Formula, Space group, Case, lab value, Functional, Result
Si2I, R-3m, -, -, HSE, calculated minimum vertical band gap 1.552 eV
GaAl2PAs2, P3m1, -, -, HSE, calculated minimum vertical band gap 2.321 eV
KIrTe2, P63/mmc, -, -, r²SCAN, calculated minimum vertical band gap 1.154 eV
Mg2TiO4, P-3m1, -, -, GW (G₀W₀@HSE06), calculated minimum vertical band gap 7.253 eV
CdSnS2, C2/m, +1.2% isotropic strain within the (001) plane, -, HSE, calculated minimum vertical band gap 1.090 eV
Be3CdZn2Se6, P3m1, -, -, PBE0, calculated minimum vertical band gap 3.021 eV
Tl2Ga2S3Te, P3m1, at p = 0.5 GPa, -, r²SCAN, calculated minimum vertical band gap 0.400 eV
InVO4, Pnc2, fixed InNbO4 cell, -, DD-PBE0, calculated minimum vertical band gap 3.635 eV
Cu2AlGaTe4, I-4, -, "Cu2AlGaTe4 (alloy, I-42d): band gap = 1.45 eV (nanostructure)", r²SCAN, calculated minimum vertical band gap 1.059 eV
SrCdAsI, R-3m, +2% isotropic strain within the (0001) plane, -, rVV10, calculated minimum vertical band gap 0.331 eV
Cd5HgSe4Te2, P3m1, uniaxial [11-20] strain of +4.5%, -, HSE, calculated minimum vertical band gap 0.453 eV; E(ε) − E(0) 7.909 meV per atom; uniaxial tensile stress (negative in compression) 1.796 GPa
LiGaSSe, I212121, -1% isotropic strain within the (010) plane, -, mBJ, calculated minimum vertical band gap 3.824 eV